Calculated properties

According to r2SCAN meta-GGA, hexagonal TaZrVN3 (No. 174) (in the TaNbVN3 lattice) has an average DOS within approximately ±0.2 eV of the Fermi level of 0.356 states/eV per atom, a direction-averaged ω_p of 3.300 eV, a free-carrier plasma energy in the ab plane of 3.036 eV, a Drude plasma energy ħω_p along the c axis of 3.773 eV, a ⟨ρλ⟩ (orientational average) of 18.86 10⁻¹⁶ Ω m² and a ρλ figure of merit for basal-plane transport of 24.23 10⁻¹⁶ Ω m².
At the MACE-MPA-0 (machine-learned potential) level, hexagonal nickel monoaluminide (No. 191) shows a lowest zone-center optical phonon frequency (negative if imaginary) of 127.6 1/cm.
At the PBEsol+SOC level, monoclinic RbSnH (No. 11) shows a Debye temperature (elastic) of 154.2 K.
At the optB88-vdW level, orthorhombic IrPTe (No. 29) shows an electron band mass of 0.62 m_e.
At the r2SCAN meta-GGA level, LiNbS3 (R3c) shows an electron band mass of 0.73 m_e.
At the r2SCAN meta-GGA level, cubic Rb2NaRhF6 (No. 225) (remark: without LO-TO splitting) shows a top zone-centre optical mode of 547 1/cm.
At the HSEsol level, Si4Ge3Sn (Cm) (-3% biaxial strain in the (001) plane) shows a ΔE vs. the undeformed cell of 19.61 meV per atom and an average in-plane stress (σ_xx + σ_yy)/2 (tensile > 0) of -4.710 GPa.
At the r2SCAN meta-GGA level, perovskite lanthanum lutetium oxide (-1% uniaxial deformation along [100]) shows a theoretical smallest direct gap of 4.636 eV. Experimentally, unstrained LaLuO3 (perovskite, Pnma) has an optical gap of 5.6 eV.
According to DFT (PBEsol), CsCl-type FeV has a volume per atom of 11.4 Å³ per atom. Experimentally, FeV (Pm-3m) has a volume of 12.32 Å³/atom (diffraction).
According to DFT-LDA, hexagonal TaRu2 (No. 187) has an average DOS within approximately ±0.2 eV of the Fermi level of 0.999 states/eV per atom.
At the HSE06 hybrid DFT level, monoclinic W3Al2Si4 (No. 5) (remark: doubtful: it includes the strain energy of another functional's geometry) shows a formation energy per atom of -0.31 eV atom⁻¹.
According to DFT-LDA, tetragonal CoRuAu2 (No. 119) (in the RuRhAu2 lattice) has a net magnetic moment μ of 0.74 μ_B/atom.
At the HSE06 hybrid DFT level, tetragonal Ti2TaMo3 (No. 99) shows a volume per atom of 16.1 Å³ per atom.
According to r2SCAN+D3(BJ), rhombohedral MgSnBr6 (No. 148) ((0001) in-plane biaxial strain of -3%) has a lowest zone-center optical phonon frequency (negative if imaginary) of 55.75 1/cm, a one-third of the trace of the high-frequency dielectric tensor of 4.644 and a long-wavelength index of refraction (isotropic average) of 2.155.
According to r2SCAN meta-GGA, rhombohedral In5PSb4 (No. 160) ((0001) in-plane biaxial strain of +1.5%) has a volume per atom of 34.0 Å³ per atom.
According to HSE06 hybrid DFT, tetragonal NiCu4 (No. 87) (in the TiCu4 lattice) has a theoretical energy band gap of 0.00 eV. Experiment gives unstrained Cu0.8Ni0.2 (alloy) a band gap of 0 eV (metallic, no gap).